Computed values

GGA-PBEsol gives WAs (Cmcm) an elastic Debye temperature of 332.0 K.
SevenNet-l3i5 (machine-learned potential) gives SnTi₂PbO₆ (Amm2) (ε = -1.5% along [100], all other strain components zero) an energy relative to the unstrained cell of 1.483 meV/atom and a uniaxial stress, positive in tension of -2.232 GPa.
GGA-PBEsol predicts that SnCd₂Pb₂S₅ (I4mm) ((110) in-plane biaxial strain of +0.5%) has an energy relative to the unstrained cell of 0.407 meV/atom and a mean in-plane stress, positive in tension of 0.700 GPa.
PBE0@PBE predicts that a sheet of InSe (+1.6% uniaxial strain along a shortest lattice vector, other dimensions held) has an electron affinity of 4.0 eV.
HSE predicts that CaTeF₆ (C2/m) has a calculated smallest direct gap of 5.765 eV and a median energy of the optical transitions of 10.30 eV.
r²SCAN gives TaCo3 (P63/mmc) a density of states within about 0.2 eV of the Fermi level of 0.830 states/eV per atom and an energy relative to the R-3m structure of 7.19 meV/atom.
LDA predicts that HfZrN2 (P-6m2) (remark: doubtful: it includes the strain energy of another functional's geometry) has an energy of formation of -2.4 eV/atom.
GGA-PBEsol gives TaLaSr₂O₆ (R-3) an elastic constant C33 of 184.3 GPa, an elastic constant C44 of 38.61 GPa, a Poisson's ratio (Hill average) of 0.335, a longitudinal speed of sound in a polycrystal of 5.425 km/s, a transverse speed of sound in a polycrystal of 2.705 km/s and an elastic Debye temperature of 366.1 K.
HSE gives InB₄N₅ (I-4) a calculated band gap of 5.7 eV.
GGA-PBEsol predicts that CdBaAsF (P4/nmm) (+0.75% uniaxial deformation along [001]) (remark: doubtful) has a static permittivity of 19.
PET-MAD-S 1.6 (machine-learned potential) predicts that GaCuAu₂ (Fm-3m) (remark: without LO-TO splitting) has a top optical phonon of 139 cm-1.
HISS gives HgAgCr₄Se₈ (F-43m) (++−− spin pattern) a net moment of 0.0 μB/atom.
AM05 predicts that Zr2MnPt9 (P4/mmm) has a density of states within about 0.4 eV of the Fermi level of 0.547 states/eV per atom, a spin polarisation near the Fermi level of 20.36 % and a largest spin moment on one atom of 3.884 μB.
GGA-PBEsol predicts that AlNiCoNb (F-43m) has a lattice constant a of 5.902 Å, a density of 7.673 g/cm³, a mean distance to the nearest neighbour of 2.556 Å, a shortest distance from Ni to its first shell of neighbours of 2.556 Å and a longest distance from Ni to its first shell of neighbours of 2.556 Å.
LMBJ gives HgAgSI (Pmma) ((001) in-plane biaxial strain of +1.6%) (remark: doubtful) a hole mass (harmonic mean over directions) of 1.507 m_e.
GGA-PBEsol gives TiLa₂N₂S₂ (I4/mmm) (remark: doubtful: the gap is so narrow that the bands may be inverted) a hole mass (harmonic mean over directions) of 0.220 m_e.
BEEF-vdW gives Hf2ZrSe4Te2 (Cm) (at 6 GPa) a density of states within about 0.2 eV of the Fermi level of 0.212 states/eV per atom.
HSE06+D3 gives COTe (R3m) (at 1 GPa) a mean electron mass of 0.91 m_e.
r²SCAN predicts that IrSn2 (Fm-3m) (-0.75% biaxial strain in the (110) plane) has a volume of 21 Å³/atom. Experimentally, unstrained IrSn2 (Fm-3m) has a volume of 21.22 Å³/atom (diffraction).
r²SCAN predicts that BiGaNi₂Hf₂ (P-4m2) has an elastic constant C13 of 78.44 GPa, an elastic constant C33 of 251.0 GPa, an elastic constant C44 of 73.37 GPa, a Poisson's ratio (Hill average) of 0.257, a longitudinal speed of sound in a polycrystal of 4.580 km/s and a transverse speed of sound in a polycrystal of 2.621 km/s.
HSE gives TiV₄C₅ (R-3m) (6 GPa) a density of states within about 0.2 eV of the Fermi level of 0.222 states/eV per atom.
optB88-vdW gives InBi2 (P6/mmm) (+1.6% uniaxial strain along [1-100], other dimensions held) (remark: doubtful) a mean Fermi velocity of 9.927 10⁵ m/s.
GGA-PBEsol gives VTiO₄ (I-4m2) a net moment of 0.2 μB/atom.
AM05 predicts that MnNaCs₂H₆ (P-3m1) has an energy of formation of -0.1 eV/atom.